Calculated properties

At the PBE level, a neutral As-on-Al antisite (next to 4 As) in Al3PAs2 (space group I-4m2) (54-atom cell, from the pure elements) (remark: doubtful: it includes the strain energy of another functional's geometry) shows a defect formation enthalpy ΔH<sub>f</sub> of 2.4 eV.

When GeSb2Te4 (stable, layered, R-3m) is measured, the density is 6.467 g/cm³ (calculated from lattice parameters). According to r2SCAN, GeSb2Te4 (space group C2/m) has a cell length c of 13.33 Å, a calculated density of 6.567 g cm⁻³, an average nearest-neighbor distance ⟨d<sub>NN</sub>⟩ of 2.945 Å and a Ge–neighbour distance averaged over the 6 closest atoms of 2.962 Å.

At the r2SCAN level, the MgCdZn<sub>2</sub>S<sub>4</sub>(11-20) surface (space group P3m1, no. 156) (d<sub>slab</sub> = 7.8 Å) (remark: doubtful: it includes the strain energy of another functional's geometry) shows a specific surface energy of 0.5 J m-2.

According to r2SCAN, a neutral vacancy on the bismuth sublattice in SnBi (space group Imm2, no. 44) (in-plane strain: +2.4% biaxial, plane: (100), cell size: 32 atoms, μ_Sn at the Sn-rich limit) (remark: doubtful: it includes the strain energy of another functional's geometry) has a defect formation enthalpy ΔH<sub>f</sub> of 0.8 eV.

According to AM05, a neutral vacancy on the titanium sublattice in TiCoNiSi<sub>6</sub> (space group P3m1, no. 156) (supercell of 36 atoms) has a mean density of states in a window of roughly ±0.4 eV centred on E<sub>F</sub> of 0.309 states/eV per atom.

At the vdW-DF-C09 level, Mg3CuO4 (space group Pm-3m) shows a mean density of states in a window of roughly ±0.4 eV centred on E<sub>F</sub> of 0.166 states/eV per atom.

According to PBE, a substitutional zinc impurity at the aluminum site (next to 8 Al, 1 Co and 4 Ti) in Ti<sub>2</sub>CoAl<sub>3</sub> (space group P4mm, no. 99) (dopant: Zn, 16.7%) has a mean density of states in a window of roughly ±0.4 eV centred on E<sub>F</sub> of 0.727 states/eV per atom, a near-E<sub>F</sub> spin polarization of -0.74 %, a net spin magnetisation per cell of 0.612 μ_B and a max. atomic spin moment m<sub>s</sub> of 0.346 μ_B.

At the PW91 level, the Ag<sub>2</sub>In<sub>3</sub>(10-10) surface (space group P-3m1, no. 164) (d<sub>slab</sub> = 4.1 Å) (remark: doubtful: it includes the strain energy of another functional's geometry) shows a specific surface energy of 0.7 J m-2.

At the PBEsol level, Zn substituting for Al in AlSb (space group P3m1) (1 in 18) shows an a of 4.343 Å, a cell length c of 7.148 Å, a ⟨d⟩ from the doped site to its 4 NNs of 2.616 Å and an atomic volume change ΔΩ/Ω<sub>0</sub> of -0.454 %.

In experiments on Mo (Im-3m), the mean surface energy is 1.96 J/m² (solid at melting point). According to PET-OMat-S (machine-learned potential), the (110) surface of Mo (space group Im-3m) (17.9 Å film) has a specific surface energy of 2.8 J m-2.

At the PBE level, Sn2Ge3Si3 (space group P3m1) shows a calculated energy gap between occupied and unoccupied states of 0.000 eV.

According to MACE-MPA-0 (machine-learned potential), SnC<sub>3</sub>Si<sub>20</sub> (space group P3m1, no. 156) has a c<sub>44</sub> of 33.14 GPa and a maximum zone-centre vibrational frequency of the computational cell of 566.0 cm⁻¹.

At the r2SCAN level, Ti<sub>6</sub>V<sub>3</sub>WSi<sub>6</sub> (space group P312, no. 149) shows a formation energy per atom of -0.8 eV/atom.

At the r²SCAN+rVV10 level, an ultrathin sheet of Fe<sub>2</sub>SSe (space group P2<sub>1</sub>/m, no. 11) (3 ML) (remark: doubtful) shows a mean density of states in a window of roughly ±0.2 eV centred on E<sub>F</sub> of 0.579 states/eV per atom.

Measurements on Sc (Fm-3m) find a volume of 23.41 Å³/atom (diffraction). At the LDA level, scandium (space group Fm-3m, no. 225) shows a mean atomic volume of 22 A^3/atom.

According to PBEsol, the La<sub>2</sub>FeO<sub>2</sub>S<sub>2</sub>(010) surface (space group C2/m, no. 12) (d<sub>slab</sub> = 3.9 Å) has an E<sub>vac</sub> − E<sub>CBM</sub> of 2.8 eV.

According to HSE06@PBE, an ultrathin sheet of WSeTe (space group P-3m1, no. 164) (2 ML) has a calculated E<sub>g</sub> (direct) of 1.373 eV.

According to SevenNet-0+D3(BJ) (machine-learned potential), Bi3SbSe2Te4 (space group Cm) (remark: without LO-TO splitting) has a maximum zone-center phonon frequency (no LO-TO splitting) of 162 cm⁻¹.

According to SevenNet-l3i5 (machine-learned potential), a substitutional tungsten impurity at the tantalum site in Ta<sub>2</sub>NbGe<sub>6</sub> (space group C222, no. 21) (sublattice concentration 1/8) has a ΔE<sub>sub</sub> of 1.1 eV.

At the revPBE level, neutral antisite tungsten on the molybdenum sublattice in TaW<sub>2</sub>MoN<sub>4</sub> (space group P3m1, no. 156) (32-atom cell, chemical potentials of the pure elements) (remark: doubtful: it includes the strain energy of another functional's geometry) shows a defect formation enthalpy ΔH<sub>f</sub> of 0.2 eV.

According to MS2, C substituting for B (site 3 of 4) in WMoB4 (space group R3m) (6.25% C) has a mean density of states in a window of roughly ±0.4 eV centred on E<sub>F</sub> of 0.289 states/eV per atom.

At the r2SCAN level, a (001)-oriented film of Mn<sub>2</sub>Fe<sub>3</sub> (approximately 13 Å thick, {310} in cubic notation, with cobalt replacing the outermost manganese) shows a workfunction of 4.2 eV.

At the HSE06 level, an ultrathin sheet of ZrSnS<sub>2</sub>Se<sub>2</sub> (space group Pm, no. 6) (1 monolayer) shows a calculated band gap E<sub>g</sub> of 0.6 eV.

According to LDA, Sc<sub>3</sub>In<sub>2</sub>N<sub>5</sub> (space group Immm, no. 71) (remark: doubtful: it includes the strain energy of another functional's geometry) has a formation energy per atom of -1.3 eV/atom.